compound  symmetry  system  measured  functional  remark  calculated E_g^dir [eV]
SnSi3  P2/m  -  -  DFT-PBEsol  doubtful: the gap is so narrow that the bands may be crossed or inverted  0.161
Sc2In3AlN6(0 1 0) slab  C2/m  d_slab = 14.4 Å  -  DFT-r2SCAN  -  0.633
Al3P2As  Imm2  (010) surface, 17.6 Å film  -  PBE0@PBE  -  2.917
MgCd3S4(0 1 0) slab  P2_1/m  d_slab = 7.6 Å  -  DFT-r2SCAN  -  0.947
InTe  R3m  sheet, 1 layer  InTe (P63/mmc): band gap = 1.8 eV (film, 2 layers, scanning tunnelling spectroscopy)  DFT (LDA)  -  1.506
wurtzite BN(11-20) slab  -  d_slab = 8.9 Å  BN (hexagonal (h-BN), P63/mmc): smallest direct gap = 6.45 eV (film, doped, 300 K, photocurrent excitation spectroscopy)  DFT-PBE  -  4.264
CsCl-type TlI(1 1 0) slab  Pm-3m  d_slab = 11.9 Å  bulk TlI (Cmcm): band gap = 2.79 eV  HSE06@PBE  -  2.652
diamond cubic Si(1 1 1) slab  Fd-3m  H-terminated 12.5 Å slab  bulk Si (diamond, Fd-3m): smallest direct gap = 3.35 eV (0 K, at zone centre)  PBE0@PBE  -  3.114
B1 LiCl(0 0 1) slab  -  d_slab = 10.3 Å  bulk LiCl (Fm-3m): band gap = 9.5 eV (approximate, exciton absorption not clearly separated, optical absorption)  DFT-HSE06  -  7.098
GeSiO4  Pc  -  -  HSE06@PBE  -  6.238
LiSiNO(1 0 0) slab  Pca2_1  d_slab = 13.1 Å  -  HSE06@PBE  -  5.129
Pb5S3SeTe(11-20) slab  R3m  d_slab = 8.6 Å  -  HSEsol  -  1.696
Cs2TeCl6(1 1 1) slab  Fm-3m  d_slab = 17.4 Å  -  HSE06@PBE  -  3.339
SnSi2(1 0 0) slab  I-4m2  H-terminated 4.1 Å slab  -  HSE06@PBE  -  2.046
zinc-blende GaP  F-43m  (110) surface, 11.7 Å film  bulk GaP (F-43m): smallest direct gap = 2.8 eV  HSE06@PBE  -  2.539
θ-Al2O3(1 0 0) slab  -  d_slab = 17.4 Å  bulk Al2O3 (α, R-3c): band gap = 8.8 eV (direct)  HSE06@PBE  -  6.190
Ge2PBr  Pmn21  sheet, 1 layer  -  DFT (LDA)  -  1.148
InAl2As3  I-4m2  -  -  HSE06@PBE  -  1.775
rock-salt ScN(0 0 1) slab  -  d_slab = 6.8 Å  bulk ScN (rock-salt, Fm-3m): smallest direct gap = 2.1 eV  PBE0  -  1.909
MgGeN2  P3m1  (11-20) surface, 9.7 Å film  MgGeN2 (Pna21): band gap = 4.28 eV (film, optical transmittance)  GLLB-SC  -  2.037
NaMo3Se3(0001) slab  P6_3/m  d_slab = 8.9 Å  -  DFT-PBE  doubtful: the gap is so narrow that the bands may be crossed or inverted  0.050
Sb2Se3  Pnma  sheet, 2 layers  bulk Sb2Se3 (orthorhombic, Pnma): smallest direct gap = 1.17 eV (298 K)  HSE06@PBE  -  1.343
BaSeS(0 1 0) slab  Cc  d_slab = 4.8 Å  -  HSE06@PBE  -  2.803
SbBr3  R-3  sheet, 2 layers  -  PBE0@PBE  -  4.345